Computed values

Within MS2, cubic HfO2 (Fm-3m) is found to have an enthalpy of formation of -3.65 eV per atom. When HfO2 (P21/c) is measured, the formation enthalpy is -1145 kJ/mol, or -3.955 eV/atom (298 K, Barin thermochemical tables).
hexagonal CeYCo6B4 (P6/mmm) (+3% equibiaxial strain in (0001)) was studied in DFT (PBE), where its DOS near EF (about ±0.4 eV) equals 0.701 states/eV per atom.
Within MACE-MPA-0 (machine-learned potential), NaLiMn2S4 (Pm) is found to have an average volume per atom of 21.9 Å^3/atom.
Within DFT (PBE), In2GaAlS6 (P-6m2) (at 1 GPa) is found to have a calculated min. direct gap of 0.510 eV.
cubic TaGe (F-43m) was studied in SCAN, where its DOS near EF (about ±0.2 eV) equals 0.686 states/eV per atom and its average Fermi velocity equals 4.391 10⁵ m/s.
Within PBE+U, orthorhombic EuPdIn (Pnma) is found to have a magnetic moment per atom of 2.38 μB per atom.
Within DFT (PBE), cubic Pd4C (Pm-3m) is found to have a total density of states (TDOS) at EF of 0.823 states/eV per atom.
Within PBEsol0, tetragonal InAlP2 (P-4m2) (-0.5% equibiaxial strain in (001)) is found to have a calculated min. direct gap of 3.188 eV. As measured, In0.5Al0.5P (zincblende random alloy, F-43m) has a smallest direct gap of 2.6 eV (film, low-temperature optical absorption).